Computed values

Ruddlesden–Popper Cl2Cs2I2Pb
functional: HSE06
theoretical band gap E_g: 3.20 eV
experimental value: optical gap = 3.04 eV

RaCa2Bi2 intermetallic (space group P-3m1)
functional: r2SCAN+rVV10
magnetic moment: 0.00 Bohr magnetons per atom

nickel cobalt tantalum telluride NiCoTa2Te2 (space group R3m)
functional: r2SCAN+rVV10
heat of formation: -0.24 eV atom⁻¹

I2OSn2 (space group Ibam)
functional: HSE06
theoretical direct band gap: 2.41 eV

rubidium palladium antimonide RbPd2Sb2 (space group I4/mmm)
functional: r²SCAN
V/N: 28.0 Å3/atom

SbSeI (space group C2/m)
functional: r2SCAN+rVV10
V/N: 32.2 Å3/atom
experimental value: SbSeI (Pnma): volume = 31.15 Å³/atom (diffraction)

BS3SnTi5 (space group P6_3mc)
functional: PBE
K_0: 131 GPa

lithium magnesium nickel oxide Li3MgNi4O8 (space group P2/m)
functional: r²SCAN
crystal density: 4.94 g cm⁻³
signed distance to the hull of all other phases (positive above): 22 meV atom⁻¹
cohesive energy E_c: 4.65 eV atom⁻¹
density of states at the Fermi energy: 0.09 per eV per atom

mercury titanium tungsten fluoride HgTi4WF4 (space group Cm)
functional: the learned potential PET-MAD, at its own relaxed structure and not DFT's
MLIP-relaxed volume: 14.89 Å3/atom
formation energy ΔE_f with structures relaxed and evaluated by a machine-learned interatomic potential: -1.949 eV atom⁻¹
ML-potential decomposition energy (negative if stable, all structures relaxed with the same potential): 75 meV atom⁻¹

Heusler LuPbPd2
functional: r²SCAN
V/N: 19.4 Å3/atom

barium strontium oxide BaSrO2 (space group P4/mmm)
functional: r²SCAN
theoretical band gap E_g: 2.22 eV

gadolinium iridium silver hydride GdIrAgH6 (space group F-43m)
functional: r²SCAN
remark: the magnetic order is undecided
magnetic moment: 0.00 Bohr magnetons per atom